Computed values

Q: What does r2SCAN+rVV10 give for wz-AlN:Ga,La with 12.5% Ga and 12.5% La as percentages of all cation sites (stress-free, Al36Ga6La6N48 SQS supercell, one configuration) (remark: not checked against measurements)?
A: The a is 3.217 Å and the c-axis lattice constant is 5.162 Å.

Task: estimate the r2SCAN+rVV10 result for the polar Pca2₁ phase of ZrO2 with 12.5 cat.% Ti ((111) film, -2% epitaxial strain, one Zr28Ti4O64 SQS supercell) (remark: not checked against measurements).
Answer: a 5.203 Å, b 4.980 Å and c-axis lattice constant 5.018 Å

Q: What does GGA-PBEsol give for zinc-blende GaP (F-43m)?
A: The lattice constant a is 5.474 Å.
Measurements on it find a = 5.45 Å (300 K).

Q: What does GGA-PBEsol give for rs-ZnO with 4.17 cation% Na and 4.17 cation% Sc (stress-free, Zn44Na2Sc2O48 SQS supercell, one configuration) (remark: not checked against measurements)?
A: The a is 4.282 Å.

Task: estimate the r2SCAN+rVV10 result for wz-GaN:Ca,Ti with 16.7% Ca and 16.7% Ti as percentages of all cation sites ((0001) film, -2% epitaxial strain, one Ga32Ca8Ti8N48 SQS supercell) (remark: not checked against measurements).
Answer: a 3.234 Å and c-axis lattice constant 5.339 Å

Q: What does r2SCAN+rVV10 give for LaScO3 crystallized in a perovskite lattice ((111) epitaxial film at a biaxial misfit strain of -2%, P21/c phase, pseudocubic axes chosen so that a ≤ b ≤ c) (remark: not checked against measurements)?
A: The lattice constant a is 3.990 Å, the lattice constant b is 4.026 Å, the c lattice parameter is 4.026 Å, the formula unit volume Vfu is 64.60 Å^3, the average M–X–M angle between connected octahedra is 148.9 deg and the maximum deviation of the cell angles from 90° is 1.8 deg.

Q: What does DFT-LDA give for polar orthorhombic (Pca21) Hf0.5Zr0.5O2 with La on 12.5% of the cation sites, Ti on 6.25% of the cation sites and compensating vacancies on 3.12% of the O sites (stress-free, one quasi-random Hf13Zr13La4Ti2O62 cell) (remark: not checked against measurements)?
A: The a is 5.196 Å, the b is 5.086 Å and the c-axis lattice constant is 5.093 Å.

Task: estimate the DFT-LDA result for lutetium-doped TiO2 anatase (2 Lu in place of titanium and 1 vacant oxygen site in 16 formula units) (most stable configuration found, fully relaxed, Pm symmetry, ideal anatase axes, a ≤ b) (remark: not checked against measurements).
Answer: lattice constant a 3.763 Å, lattice constant b 3.765 Å, c lattice parameter 9.758 Å, formula unit volume Vfu 34.56 Å^3 and maximum deviation of the cell angles from 90° 0.1 deg

Q: What does GGA-PBEsol give for AlVNi2 (Fm-3m, cubic) (remark: the lattice has imaginary phonons at 295 K in one or more functionals)?
A: The lattice constant a is 5.7316 Å.
In experiments on it, a = 5.8 Å.

Task: estimate the r2SCAN+rVV10 result for wurtzite-type GaN with yttrium substituted on 41.7% of the cation sites (stress-free, Ga28Y20N48 SQS supercell, one configuration) (remark: not checked against measurements).
Answer: a 3.459 Å and c-axis lattice constant 5.321 Å

Q: What does r²SCAN give for Hf0.5Zr0.5O2 in the polar orthorhombic Pca2_1 structure with Gd replacing 12.5% and Ce replacing 6.25% of the cations, charge-balanced by vacancies on 3.12% of the O sites (stress-free, Hf13Zr13Gd4Ce2O62 SQS supercell, one configuration) (remark: not checked against measurements; the polar phase is strongly distorted; a more distorted form of the stress-free polar phase is lower)?
A: The a is 5.265 Å, the b is 5.147 Å and the c-axis lattice constant is 5.165 Å.

Q: What does GGA-PBEsol give for polar orthorhombic ZrO2 (space group 29) with cation-site Sc at 6.25% and compensating O vacancies on 1.56% of the O sublattice ((001) film, -1% epitaxial strain, one Zr30Sc2O63 SQS supercell) (remark: not checked against measurements)?
A: The a is 5.194 Å, the b is 4.999 Å and the c-axis lattice constant is 5.115 Å.